FeIr3 (Pm-3m), double counting: fixed, kelvin: 600
functional: r2SCAN+DMFT at 600 K with a fixed double counting, paramagnetic
paramagnetic DMFT band gap: 0.0 eV
DMFT quasiparticle mass enhancement m*/mb: 1.34
Sommerfeld coefficient γ per formula unit from DMFT: 12.8 mJ/(mol K²)
largest dynamically screened local magnetic moment along a single axis in the paramagnetic phase (DMFT): 0.68 Bohr magnetons
max. local √⟨m_z²⟩ (DMFT): 1.99 Bohr magnetons

CuAu-I-type MnPt, double counting: fixed, kelvin: 600
functional: r2SCAN+DMFT at 600 K with a fixed double counting, paramagnetic
paramagnetic DMFT band gap: 0.0 eV
largest dynamically screened local magnetic moment along a single axis in the paramagnetic phase (DMFT): 3.85 Bohr magnetons
max. local √⟨m_z²⟩ (DMFT): 3.97 Bohr magnetons
lab value: MnPt (P4/mmm): band gap = 0 eV (metallic, no gap)

Pt5Te4 (P21/c)
functional: PBEsol+DMFT at 600 K with a fixed double counting, paramagnetic
paramagnetic DMFT band gap: 0.0 eV
DMFT quasiparticle mass enhancement m*/mb: 1.04
Sommerfeld coefficient γ per formula unit from DMFT: 6.0 mJ/(mol K²)
instantaneous local moment from dynamical mean-field theory: 0.904 Bohr magnetons
DMFT local moment m_loc on long timescales: 0.00 Bohr magnetons

Zr3Fe4Sn4 (Pnma)
functional: r2SCAN+DMFT at 600 K with a fixed double counting, paramagnetic
paramagnetic DMFT band gap: 0.0 eV
max. local √⟨m_z²⟩ (DMFT): 2.46 Bohr magnetons
DMFT local moment m_loc on long timescales: 2.11 Bohr magnetons

Fe5Ga2B2 (Cmce)
functional: r2SCAN+DMFT at 600 K with a fixed double counting, paramagnetic
paramagnetic DMFT band gap: 0.0 eV
max. local √⟨m_z²⟩ (DMFT): 1.97 Bohr magnetons
largest dynamically screened local magnetic moment along a single axis in the paramagnetic phase (DMFT): 1.00 Bohr magnetons

TiTa4 (R-3m)
functional: PBEsol+DMFT at 600 K with a fixed double counting, paramagnetic
paramagnetic DMFT band gap: 0.0 eV
DMFT quasiparticle mass enhancement m*/mb: 1.06
Sommerfeld coefficient γ per formula unit from DMFT: 19.3 mJ/(mol K²)
max. local √⟨m_z²⟩ (DMFT): 1.62 Bohr magnetons
largest dynamically screened local magnetic moment along a single axis in the paramagnetic phase (DMFT): 0.23 Bohr magnetons

MnOs (P-6m2), double counting: fixed, bands: r2scan, kelvin: 600
functional: r2SCAN+DMFT at 600 K with a fixed double counting, paramagnetic
paramagnetic DMFT band gap: 0.0 eV
largest dynamically screened local magnetic moment along a single axis in the paramagnetic phase (DMFT): 0.63 Bohr magnetons
max. local √⟨m_z²⟩ (DMFT): 2.24 Bohr magnetons

FeSb2 (Pnnm)
functional: PBEsol+DMFT at 600 K with a fixed double counting, paramagnetic
paramagnetic DMFT band gap: 0.0 eV
DMFT quasiparticle mass enhancement m*/mb: 2.47
Sommerfeld coefficient γ per formula unit from DMFT: 33.3 mJ/(mol K²)
max. local √⟨m_z²⟩ (DMFT): 1.91 Bohr magnetons
DMFT local moment m_loc on long timescales: 1.04 Bohr magnetons
lab value: band gap = 0.03 eV (single crystal, thermally activated resistivity)

Y3NiAlS7 (P63), double counting: following, bands: r2scan, kelvin: 600
functional: r2SCAN+DMFT at 600 K with no U on the anions, paramagnetic
paramagnetic DMFT band gap: 1.71 eV
largest dynamically screened local magnetic moment along a single axis in the paramagnetic phase (DMFT): 1.64 Bohr magnetons
max. local √⟨m_z²⟩ (DMFT): 1.75 Bohr magnetons

Ni6SiB (P4/mmm)
functional: r2SCAN+DMFT at 600 K with a fixed double counting, paramagnetic
paramagnetic DMFT band gap: 0.0 eV
DMFT quasiparticle mass enhancement m*/mb: 1.47
max. local √⟨m_z²⟩ (DMFT): 1.03 Bohr magnetons
largest dynamically screened local magnetic moment along a single axis in the paramagnetic phase (DMFT): 0.20 Bohr magnetons

Nb2Cr2C3 (C2/m)
functional: PBEsol+DMFT at 600 K with a fixed double counting, paramagnetic
paramagnetic DMFT band gap: 0.0 eV
DMFT quasiparticle mass enhancement m*/mb: 1.30
Sommerfeld coefficient γ per formula unit from DMFT: 12.7 mJ/(mol K²)
max. local √⟨m_z²⟩ (DMFT): 1.94 Bohr magnetons
largest dynamically screened local magnetic moment along a single axis in the paramagnetic phase (DMFT): 0.30 Bohr magnetons

CaLaNi (Cmcm)
functional: r2SCAN+DMFT at 600 K with a fixed double counting, paramagnetic
paramagnetic DMFT band gap: 0.0 eV
DMFT quasiparticle mass enhancement m*/mb: 1.04
max. local √⟨m_z²⟩ (DMFT): 0.97 Bohr magnetons
largest dynamically screened local magnetic moment along a single axis in the paramagnetic phase (DMFT): 0.04 Bohr magnetons